Calculated properties

| Formula | Symmetry | Method | Remark | Result | observed |
|---|---|---|---|---|---|
| Li<sub>2</sub>Ca<sub>2</sub>(CO<sub>3</sub>)<sub>3</sub> | R3 | PBEsol | - | magnetic moment 0.00 μB/atom | - |
| Ti<sub>2</sub>Cu intermetallic | I4/mmm | r2SCAN | - | formation energy -0.12 eV/atom | formation enthalpy = -24.6 kJ/mol, or -0.08499 eV/atom (calorimetry) |
| ScMgZr<sub>2</sub> intermetallic | P4/mmm | r2SCAN | - | density 4.54 g/cm³; cohesive energy 4.22 eV/atom; states at Fermi level 1.267 per eV per atom | - |
| Ag2O | P42/mnm | a learned potential, on a structure that the potential relaxed and DFT didn't | - | volume by a learned potential, on a structure that it relaxed and DFT didn't 15.36 Å³ per atom; formation energy by a learned potential, on a structure that it relaxed and DFT didn't 0.027 eV per atom; energy above rivals by a learned potential, on a structure that it relaxed and DFT didn't 102 meV per atom | Ag2O (Pn-3m): volume = 17.98 Å³/atom (diffraction), formation enthalpy = -30.56 kJ/mol (298 K) |
| Ca<sub>2</sub>Pd<sub>8</sub>B<sub>2</sub>H | Cmmm | r²SCAN+rVV10 | - | spin polarisation of the current, negative for the minority spin 0.0 %; root-mean-square Fermi velocity 6.31 10⁵ m/s; lowest plasma frequency of any direction 3.54 eV; resistivity times mean free path 19.2 10⁻¹⁶ Ω m²; resistivity times mean free path, along the best axis 13.8 10⁻¹⁶ Ω m²; resistivity times mean free path, along the worst axis 24.3 10⁻¹⁶ Ω m² | - |
| zirconium technetium silicide ZrTcSi | P-62m | anisotropic Eliashberg theory in PBEsol | - | superconducting temperature by anisotropic Eliashberg theory 0.0 K | - |
| RhIrO4 | P21/c | r2SCAN | - | volume 10.5 Å³/atom | - |
| sodium actinium oxide NaAcO<sub>2</sub> | R-3m | r2SCAN | without LO-TO splitting | highest zone-center phonon 400 cm-1 | - |